At the DFT (LDA) level, cubic TaNbCo4 (space group F-43m, No. 216) shows a net magnetic moment of 0.00 μB per atom.
According to DFT-PBE, FeRuCo3Ni3 (space group P-4m2) (+2% uniaxial strain along [100], other dimensions held) has a net magnetic moment of 1.32 μB per atom.
According to DFT-PBEsol, trigonal MgMnO2 (space group P3m1, No. 156) (remark: not the ground state) has a net magnetic moment of 1.25 μB per atom.
According to DFT-r2SCAN, monoclinic Ag2CoNiF7 (space group C2/m, No. 12) has a net magnetic moment of 0.36 μB per atom.
According to DFT-r2SCAN, monoclinic Mg2Ni9O13 (space group C2/m, No. 12) has a net magnetic moment of 0.58 μB per atom.
At the PBE+U level, monoclinic Gd2La3Ir2 (space group C2/c, No. 15) shows a net magnetic moment of 2.19 μB per atom.
At the WC level, tetragonal RuCoNi (space group I4mm, No. 107) (remark: doubtful) shows a net magnetic moment of 0.34 μB per atom.
According to rVV10, CrPS4 (space group C2/m) has a net magnetic moment of 0.50 μB per atom.
According to DFT-PBE, an isolated sheet of CuMgO2 (in the SnMgO2 lattice) has a net magnetic moment of 0.25 μB per atom.
At the HSEsol level, trigonal TiVI6 (space group P-31m, No. 162) (+1% [0001] uniaxial strain) shows a net magnetic moment of 0.38 μB per atom.
According to DFT-PBE, rhombohedral NiFe (space group R-3m, No. 166) has a net magnetic moment of 1.54 μB per atom. Experimentally, Fe0.5Ni0.5 (alloy, Fm-3m) has a saturation moment per atom of 1.69 μB (experimental value quoted from Swartzendruber et al.).
At the DFT-PBE level, CrTi6C4Al (space group P-6m2) (+1% biaxial strain in the (0001) plane) shows a net magnetic moment of 0.18 μB per atom.
At the DFT-HSE06 level, Mn3S2Te (space group P3m1) (on the lattice of Cd3S2Te) shows a net magnetic moment of 2.50 μB per atom.
At the DFT-PBEsol level, TiCrN2 (space group P4/mmm) (+2.4% biaxial strain in the (110) plane) shows a net magnetic moment of 0.63 μB per atom.
According to SCAN, tetragonal RbCuMnN2 (space group P-4m2, No. 115) (in the RbCuTaN2 lattice) has a net magnetic moment of 0.60 μB per atom.
At the DFT-r2SCAN level, cubic Mn6FePd (space group Pm-3, No. 200) (remark: not the ground state) shows a net magnetic moment of 3.32 μB per atom.
At the DFT-HSE06 level, cubic Ce2NiZrO6 (space group Fm-3m, No. 225) shows a net magnetic moment of 0.40 μB per atom.
According to PBE+U, tetragonal FeP2F12 (space group I-42d, No. 122) has a net magnetic moment of 0.27 μB per atom.
At the DFT-PBE level, orthorhombic BaFe4B (space group Pnma, No. 62) shows a net magnetic moment of 1.36 μB per atom.
According to AM05, RhNi2Ag (space group P3m1) has a net magnetic moment of 0.47 μB per atom.
According to DFT-r2SCAN, an isolated sheet of VNi3Te8 (biaxially strained in plane by +1.5%) has a net magnetic moment of 0.15 μB per atom.
According to DFT-PBE, tetragonal SrRuO3 (space group I4/mcm, No. 140) has a net magnetic moment of 0.36 μB per atom. In the lab, SrRuO3 (perovskite) shows a saturation moment per atom of 0.32 μB (approximate, ground state).
According to DFT-PBE, monoclinic Fe4Ni (space group C2/m, No. 12) (-1.5% (100) biaxial strain) has a net magnetic moment of 2.04 μB per atom. In the lab, unstrained Fe0.8Ni0.2 (alloy) shows a saturation moment per atom of 2.22 μB.
At the DFT-PBE level, orthorhombic Ti2TaVO8 (space group Pmm2, No. 25) (shear strain of +1.5% between the [100] and [001] directions) shows a net magnetic moment of 0.13 μB per atom.
According to DFT-PBEsol, tetragonal MgNd (space group P4/mmm, No. 123) has a net magnetic moment of 0.00 μB per atom.
At the DFT-PBEsol level, tetragonal Cu2Co3Ni3 (space group P4mm, No. 99) shows a net magnetic moment of 0.81 μB per atom.
According to DFT-PBEsol, monoclinic Al5Co2MnPtAu (space group Pm, No. 6) (in the Al5Co2MnPtNi lattice) has a net magnetic moment of 0.17 μB per atom.
At the DFT-PBE level, trigonal Co3Cu2 (space group P3m1, No. 156) (-2% (0001) biaxial strain) shows a net magnetic moment of 0.94 μB per atom.
At the r2SCAN+rVV10 level, an isolated sheet of MnBiSbTe4 (biaxially strained in plane by +1.2%) shows a net magnetic moment of 0.71 μB per atom.
At the WC level, NaCl-type ErS (uniaxially strained by +2.4% along [001], zero transverse strain) (remark: not the ground state) shows a net magnetic moment of 1.10 μB per atom.
At the AM05 level, trigonal CuVS2 (space group P-3m1, No. 164) (remark: not the ground state) shows a net magnetic moment of 0.00 μB per atom.
According to PBE+U, orthorhombic KCrMnO4 (space group Pnma, No. 62) has a net magnetic moment of 0.86 μB per atom.